DFT results

We ran HSE06@PBE on ordered Ga0.5Al0.5Sb0.25As0.75 (Fmm2, no. 42) (external pressure of 4 GPa) and found that its calculated band gap is 1.4 eV.
We ran DFT (r2SCAN) on OsRhAl2 (Fm-3m, no. 225) and found that its calculated band gap is 0.0 eV.
When ordered RbMg0.5Zn0.5H3 (Fm-3m, no. 225) is calculated with DFT-PBE, the calculated band gap is 0.3 eV.
When ordered Sr0.5Ca0.5ZrO3 (P4/mmm, no. 123) is calculated with SCAN, the calculated band gap is 3.9 eV.
When GaAlO3 (Cm, no. 8) (uniaxial [001] strain of +0.8%) is calculated with DFT-PBEsol, the calculated band gap is 3.1 eV. Measurements on GaAlO3 (alloy, R-3c) find a band gap of 6.45 eV (film, XPS energy-loss onset).
When NbCoSi (P-62m, no. 189) (sheared by +1.12% between the [0001] and [1-100] axes) is calculated with DFT (r2SCAN), the calculated band gap is 0.0 eV.
When Co3NiSi8 (C2/m) (+3% biaxial strain in the (100) plane) is calculated with DFT (r2SCAN), the calculated band gap is 0.0 eV.
We ran revTPSS on LiNbNCl (P-6m2, no. 187) (external pressure of 12 GPa) and found that its calculated band gap is 0.0 eV.
We ran r2SCANh on geikielite (MgTiO3) and found that its calculated band gap is 5.0 eV. As measured, MgTiO3 (R-3) has a band gap of 3.7 eV (298 K).
When InPO3 (R3m) is calculated with MS2, the calculated band gap is 1.3 eV.
We ran PBE0@PBE on Mg2CdPAs (P3m1, no. 156) (biaxially strained by -1.2% in the (0001) plane) and found that its calculated band gap is 1.7 eV.
When Sc2H3P3O9 (P63/m, no. 176) (biaxially strained by -1.5% in the (0001) plane) is calculated with DFT-PBE, the calculated band gap is 4.7 eV.
We ran DFT-PBE on Pd2CoNiSn2Si2 (Pm, no. 6) and found that its calculated band gap is 0.0 eV.
When HfN (F-43m, no. 216) (biaxially strained by -2.4% in the (001) plane) is calculated with DFT-PBEsol, the calculated band gap is 0.0 eV. In the lab, unstrained HfN (Fm-3m) shows a band gap of 0 eV (a metal, no gap).
We ran DFT-PBE on Ta2NbN3 (Cm, no. 8) (+2% biaxial strain in (001), no Poisson relaxation) and found that its calculated band gap is 0.0 eV.
When ZnSO4 (F-43m, no. 216) is calculated with DFT-PBE, the calculated band gap is 4.2 eV.